{"compound": "AsAt3", "space_group": "R-3, no. 148", "method": "r²SCAN+rVV10", "conduction-band effective mass [m_e]": 0.29}
{"compound": "LuSbI6", "space_group": "C2", "system": "+1% biaxial strain in the (001) plane", "method": "HSE06+D3(BJ)", "average volume per atom [Å³ per atom]": 40}
{"compound": "ScZn2GaAl", "space_group": "Imm2", "system": "on the lattice of LaZn2GaAl", "method": "HSE06", "density of states N(E) averaged over approximately E_F ± 0.2 eV [states/eV per atom]": 0.238}
{"compound": "CaMnSi2O6", "space_group": "R-3", "system": "-1% uniaxial strain along [11-20]", "method": "r2SCAN", "lowest optical phonon frequency at Γ (imaginary shown as negative) [cm⁻¹]": 139.5}
{"compound": "CsRbAu2F8", "space_group": "Imm2, no. 44", "method": "PBEsol", "lattice constant a [Å]": 5.434, "unit cell dimension b [Å]": 6.604, "unit-cell edge length c [Å]": 12.25, "crystallographic density D_x [g/cc]": 5.772, "avg. NN distance r_NN [Å]": 2.085}
{"compound": "MnAl5", "space_group": "Amm2, no. 38", "method": "r2SCAN", "calculated band-gap energy [eV]": 0.0}
{"compound": "Cs2Ag2ThS4", "space_group": "C2/m, no. 12", "method": "PET-OMat-S (machine-learned potential)", "lowest optical phonon frequency at Γ (imaginary shown as negative) [cm⁻¹]": 36.96}
{"compound": "TaAg3", "space_group": "P-6m2, no. 187", "method": "r2SCAN", "phonon contribution to the basal-plane electrical resistivity at 300 K [micro-ohm cm]": 11.54, "ρ_c (phonon-limited, 300 K) [micro-ohm cm]": 34.38, "electron-phonon coupling strength λ": 0.511, "electron MFP at 300 K [nm]": 9.621}
{"compound": "CdMg2O3", "space_group": "P-3m1, no. 164", "method": "HSE06", "calculated minimum direct energy gap [eV]": 3.774}
{"compound": "Ti4CAs2N", "space_group": "P-3m1, no. 164", "method": "PBEsol", "C33 [GPa]": 322.6, "C44 [GPa]": 164.6, "Voigt-Reuss-Hill Poisson ratio ν_VRH": 0.295, "v_L (polycrystal) [km s⁻¹]": 7.156, "speed of sound (shear waves, polycrystal) [km s⁻¹]": 3.857, "Debye temperature from elastic wave velocities [K]": 549.2}
{"compound": "NbPt2", "space_group": "Immm, no. 71", "system": "+3% uniaxial strain along [010], other dimensions held", "method": "optB86b-vdW", "density of states N(E) averaged over approximately E_F ± 0.2 eV [states/eV per atom]": 0.573, "mean carrier speed at the Fermi energy [10⁵ m/s]": 6.045, "strain energy per atom [meV/atom]": 15.81, "tension-positive uniaxial stress [GPa]": 10.46}
{"compound": "Ba2Mg3Ag", "space_group": "R-3m, no. 166", "method": "SevenNet-l3i5 (machine-learned potential)", "bulk elastic modulus [GPa]": 23}
{"compound": "Cs4ZnP2", "space_group": "R-3m", "method": "LDA", "bulk elastic modulus [GPa]": 18}
{"compound": "K2CdSnS4", "space_group": "C2, no. 5", "method": "PBEsol", "average volume per atom [Å³ per atom]": 28}
{"compound": "Ta3Sb2", "space_group": "R-3m, no. 166", "method": "MACE-MPA-0 (machine-learned potential)", "lowest optical phonon frequency at Γ (imaginary shown as negative) [cm⁻¹]": 31.84}
{"compound": "CsRbGeBr4", "space_group": "I4mm", "method": "MACE-MPA-0+D3(BJ) (machine-learned potential)", "bulk elastic modulus [GPa]": 16}
{"compound": "Ca2Ni4B4ON", "space_group": "Cmmm, no. 65", "method": "r2SCAN", "remark": "without LO-TO splitting", "highest Γ-point phonon frequency [cm⁻¹]": 1237}
{"compound": "KIn4I5", "space_group": "I4/m, no. 87", "method": "r²SCAN+rVV10", "calculated band-gap energy [eV]": 1.7}
{"compound": "Ag5Sn", "space_group": "P-62m, no. 189", "system": "+2% biaxial strain in the (0001) plane", "method": "HSE06", "lowest optical phonon frequency at Γ (imaginary shown as negative) [cm⁻¹]": 66.40}
{"compound": "Hf2SnSiO8", "space_group": "I-4m2, no. 119", "method": "PBEsol", "average volume per atom [Å³ per atom]": 12}
{"compound": "NaLiAgSb", "space_group": "F-43m", "method": "HSE06", "remark": "doubtful: it includes the strain energy of another functional's geometry", "formation energy [eV per atom]": -0.5}
{"compound": "Ti2HfVGe2", "space_group": "P-4m2, no. 115", "method": "PBEsol", "bulk elastic modulus [GPa]": 142}
{"compound": "Au2Ga2Te3Se", "space_group": "C2, no. 5", "method": "PBEsol", "average volume per atom [Å³ per atom]": 28}
{"compound": "RbKCaH4", "space_group": "I4mm, no. 107", "system": "+1.8% shear strain between [001] and [100]", "method": "SevenNet-l3i5 (machine-learned potential)", "strain energy per atom [meV/atom]": 0.282, "shearing stress [GPa]": 0.240}
{"compound": "RbNa2P", "space_group": "R-3m, no. 166", "method": "SevenNet-0 (machine-learned potential)", "remark": "doubtful: it relaxed to a cell whose proportions differ from the given one's by over 8%", "lowest optical phonon frequency at Γ (imaginary shown as negative) [cm⁻¹]": 50.39}
{"compound": "BaCaPd2Al4", "space_group": "Amm2, no. 38", "method": "r²SCAN+SOC", "average volume per atom [Å³ per atom]": 23}
{"compound": "Mg2PtSn", "space_group": "P4/mmm, no. 123", "method": "r²SCAN+SOC", "formation energy [eV per atom]": -0.5}
{"compound": "open-framework elemental silicon (Si24)", "system": "+1% biaxial strain in the (010) plane", "method": "PBEsol", "average volume per atom [Å³ per atom]": 22, "experimental value": "unstrained Si (Fd-3m): volume 20.02 Å³/atom (298 K, diffraction)"}
{"compound": "chromium diarsenide", "space_group": "C2/m, no. 12", "system": "+3% uniaxial strain along [001]", "method": "HSE06", "average volume per atom [Å³ per atom]": 15}
{"compound": "Cd3HgS3Se", "space_group": "Amm2", "method": "MACE-MPA-0 (machine-learned potential)", "formation energy [eV per atom]": -0.5}
{"compound": "CaPtGaAl2", "space_group": "I4mm, no. 107", "method": "PBEsol", "electrical resistivity at 300 K [micro-ohm cm]": 12}
{"compound": "BaSr2Y", "space_group": "P4/mmm, no. 123", "method": "LDA", "density of states N(E) averaged over approximately E_F ± 0.2 eV [states/eV per atom]": 1.492, "mean carrier speed at the Fermi energy [10⁵ m/s]": 1.770}